First-principles data

L12 TiCo3 in Pm-3m by LDA+SOC -> calculated energy gap 0.00 eV
γ-MnS, at 6 GPa by HSE12s (remark: not the ground state) -> calculated energy gap 0.00 eV
RbYIn2Cl6 in R3 by evGW0@r2SCAN -> calculated energy gap 6.18 eV
C15 NbCo2 in Fd-3m, no. 227, -2.4% uniaxial strain along [111] by HSE06 hybrid DFT -> calculated energy gap 0.00 eV [experiment: unstrained NbCo2 (MgCu2 type, Fd-3m): band gap 0 eV (a metal, no gap)]
YGaCl6 in R-3, no. 148 by LDA (VWN) -> calculated energy gap 2.75 eV
Hg3Zn3Se4Te2 in P3m1 by r2SCAN+D3(BJ) -> calculated energy gap 0.00 eV
Pd3TiTeSe7 in Cm, on the lattice of Pt3TiTeSe7 by HSE06+D3(BJ) -> calculated energy gap 0.00 eV
Cd2Zn2TeS3 in Cm, no. 8 by HSE06 hybrid DFT -> calculated energy gap 1.81 eV
InB3P3As in Cm, no. 8 by r2SCAN+rVV10 (remark: doubtful: the gap is so narrow that the bands may be crossed or inverted) -> calculated energy gap 0.02 eV
Nb2VCr2N5 in R3m by PBEsol+DMFT -> calculated energy gap 0.00 eV
LaCuOSe in P4/nmm, no. 129 by r2SCAN+D4 -> calculated energy gap 1.83 eV [experiment: band gap 2.8 eV (ZrCuSiAs type)]
TiPtSn2S8 in P2/m, no. 10 by HSE06+D3(BJ) -> calculated energy gap 1.18 eV
CsKIn2F6 in R3, no. 146, +2.4% biaxial strain in the (10-10) plane by HSE06 hybrid DFT -> calculated energy gap 4.15 eV
MoSi in P213, no. 198 by HSE06 hybrid DFT -> calculated energy gap 0.00 eV
ordered PbS0.25Te0.75 in R-3m, no. 166, -3% biaxial strain in the (0001) plane by GGA-PBEsol -> calculated energy gap 0.00 eV
Mn2FeCoNi2 in P3m1, no. 156, +4.5% shear strain between [11-20] and [1-100] by GGA-PBEsol -> calculated energy gap 0.00 eV
CaMn2O8 in P-3m1, no. 164 by DD-RSH-CAM -> calculated energy gap 4.55 eV
Cu2ZnSnS4 in Fmm2, no. 42 by DFT-LDA -> calculated energy gap 0.15 eV
Mg3Y3RhAgAu in P-6, no. 174 by HSE06 hybrid DFT -> calculated energy gap 0.00 eV
Ba2In2O5 in Ima2, no. 46 by r2SCAN meta-GGA -> calculated energy gap 1.39 eV [experiment: optical gap 2.94 eV (at an unstated temperature, by diffuse reflectance spectroscopy, on a polycrystal)]
TiIr in P4/mmm, -2.4% uniaxial strain along [001] by HSE06 hybrid DFT -> calculated energy gap 0.00 eV [experiment: unstrained TiIr (phase not stated): band gap 0 eV (a metal, no gap)]
Sb2S3 in R-3c, no. 167, at 1 GPa by HSE06 hybrid DFT -> calculated energy gap 1.62 eV [experiment: Sb2S3 (orthorhombic stibnite, Pnma) at ambient pressure: band gap 1.7 eV (single crystal, optical absorption)]
CrSbS2 in C2/m by HSE06 hybrid DFT -> calculated energy gap 0.00 eV
AgC2N3 in Pnma, no. 62, +2.4% biaxial strain in the (100) plane, other dimensions held by HSE06 hybrid DFT -> calculated energy gap 4.87 eV
Ruddlesden-Popper Sr2SnO4 in I4/mmm, no. 139, at 6 GPa by GGA-PBEsol -> calculated energy gap 3.20 eV [experiment: Sr2SnO4 (Cmce) at ambient pressure: optical gap 4.6 eV (roughly, at an unstated temperature, by optical absorption)]
Pt5SnSb in P4/mmm, no. 123, at 3 GPa by r2SCAN meta-GGA -> calculated energy gap 0.00 eV
GeSeTe in I212121, no. 24 by HSE06 hybrid DFT -> calculated energy gap 1.65 eV
Y2NiPdAs2 in Pmc21, no. 26, +1.6% uniaxial strain along [010] by HSE06 hybrid DFT -> calculated energy gap 0.00 eV
AgHg2GaS2Se2 in Cm, no. 8, on the lattice of AgCd2GaS2Se2 by r2SCAN meta-GGA -> calculated energy gap 0.18 eV
triclinic WO3 by HSE06 hybrid DFT -> calculated energy gap 2.59 eV [experiment: band gap 2.6 eV (δ (triclinic), before transition to ε phase near -40 C)]
Ni3Ag2Al in C2/m, no. 12 by DFT-LDA -> calculated energy gap 0.00 eV
Co2FeAl in Fm-3m, +0.8% biaxial strain in the (110) plane by PBEsol+DMFT -> calculated energy gap 0.00 eV